Simulation summary

When Sc2CdGeO5 (#156) is calculated with rev-vdW-DF2, the V/N is 13.1 Å^3/atom. When Cs2LiCoC6N6 (#225) is calculated with DD-r²SCANH, the calculated lowest direct bandgap is 9.428 eV. We ran PBEsol on Li2HgSiSSe3 (#1) (ordered P1 structure with 50% unlike-atom pairs) and found that its calculated band-gap energy is 1.20 eV. We ran vdW-DF2 on ordered Ca2Sn0.5Si0.5O4 (#65) and found that its electron effective mass is 0.45 mₑ. We ran PBEsol+SOC on Au5PbGe (P4/mmm) and found that its density of states within about 0.2 eV of the Fermi energy is 0.342 states/eV per atom. We ran PBEsol on Cd5Hg3S8 (P3m1) (-1.6% biaxial strain in the (11-20) plane) and found that its energy difference ΔE with respect to the unstrained lattice is 3.287 meV atom⁻¹ and its mean in-plane normal stress in the tension-positive convention is -1.195 GPa. We ran SCAN on BaPbTi2O6 (#38) ([010] axis strained uniaxially by +2.4%) and found that its energy difference ΔE with respect to the unstrained lattice is 3.978 meV atom⁻¹ and its uniaxial stress (tension positive) is 4.840 GPa. When BaSiCl6 (#225) is calculated with TASK (remark: doubtful), the hole effective mass mh* harmonically averaged over directions is 3.546 mₑ. We ran HISS on MnO3Cl (Cmc21) (at 2 GPa) and found that its calculated lowest direct bandgap is 3.491 eV. When Pb5CdS3Te3 (#156) is calculated with SevenNet-l3i5 (machine-learned potential), the E_form is -0.44 eV/atom. When Mg4Zn3O7 (#166) (under 4 GPa pressure) is calculated with MACE-MPA-0 (machine-learned potential), the V/N is 9.7 Å^3/atom. When Si (Fd-3m) is measured, the volume is 20.02 Å³/atom (diffraction). When Si (Pm-3n) is calculated with MACE-MPA-0 (machine-learned potential), the V/N is 14.4 Å^3/atom. In the lab, C4H5N3O2 (P1) shows a volume of 9.69 Å³/atom (105 K, diffraction). When C4H5N3O2 (#1) is calculated with r²SCAN+D3(BJ), the V/N is 9.3 Å^3/atom. We ran PBEsol on Ta3TiMn8Ga4 (Pm-3m) and found that its V/N is 13.0 Å^3/atom. In experiments on GaInO3 (P63/mmc), the volume is 11.42 Å³/atom (diffraction). When GaInO3 (#10) is calculated with PBEsol, the V/N is 17.8 Å^3/atom. We ran r²SCAN-L on MnNi6Mg (#187) and found that its magnetization M is 0.79 μB/atom. We ran r2SCAN on SrHg2Sn2 (#11) and found that its E_form is -0.35 eV/atom. We ran PBEsol on ZrSi5C3Ge3 (#156) and found that its V/N is 14.7 Å^3/atom. We ran PBEsol on Ca3WO6 (tricalcium tungstate) (#14) (under 4.5 GPa pressure) and found that its calculated lowest direct bandgap is 3.397 eV. We ran PBEsol on Eu3Sn2Se2Te3 (#12) (cell parameters taken from Cd3Sn2Se2Te3) and found that its spin polarization around the Fermi energy is 97.22 % and its largest on-site spin moment is 6.774 μ_B. We ran r2SCAN on Cu2Bi2TiO4SeS (#63) and found that its E_form is -1.33 eV/atom. When Zn3P2O8 (#2) is calculated with r2SCAN, the calculated band-gap energy is 3.92 eV. When CoIr4Zn (P4/mmm) is calculated with PET-OMat-S (machine-learned potential), the V/N is 13.9 Å^3/atom. Experiment gives unstrained CdS (F-43m) a volume of 24.81 Å³/atom (diffraction). We ran LDA on CdS (cadmium sulphide) (#160) ([1-100] axis strained uniaxially by +1.5%) and found that its V/N is 23.7 Å^3/atom. When Ca2BiTaO6 (C2/m) is calculated with PBEsol, the hole effective mass mh* harmonically averaged over directions is 0.559 mₑ and the relative total energy (Amm2 phase taken as zero) is -127.6 meV atom⁻¹. We ran LDA on In2BSbAs2 (#44) ([100] axis strained uniaxially by +0.5%) and found that its calculated band-gap energy is 0.00 eV. We ran HSE06 on Y3NbO7 (#63) and found that its cell parameter a is 10.51 angstrom, its lattice parameter b is 7.299 angstrom, its c lattice constant is 7.449 angstrom, its mass per unit volume is 5.483 g/cc, its ⟨dNN⟩ is 2.078 angstrom and its shortest Nb nearest-neighbour distance is 1.945 angstrom. Experimentally, PtO (P42/mmc) has a volume of 12.34 Å³/atom (diffraction). We ran PBEsol on PtO (platinum(II) oxide) (#84) and found that its V/N is 11.9 Å^3/atom. We ran HSE06 on Pb5ZnSe3Te3 (#156) and found that its V/N is 30.7 Å^3/atom. We ran HSE06+D3 on ordered Ga0.75Al0.25Se0.625S0.375 (#156) ((0001) biaxial strain, ε = +3%) and found that its V/N is 25.0 Å^3/atom. When YTi2Co2 (#139) is calculated with PBEsol, the V/N is 16.3 Å^3/atom. We ran LDA on RuAuF6 (#148) and found that its largest on-site spin moment is 1.787 μ_B.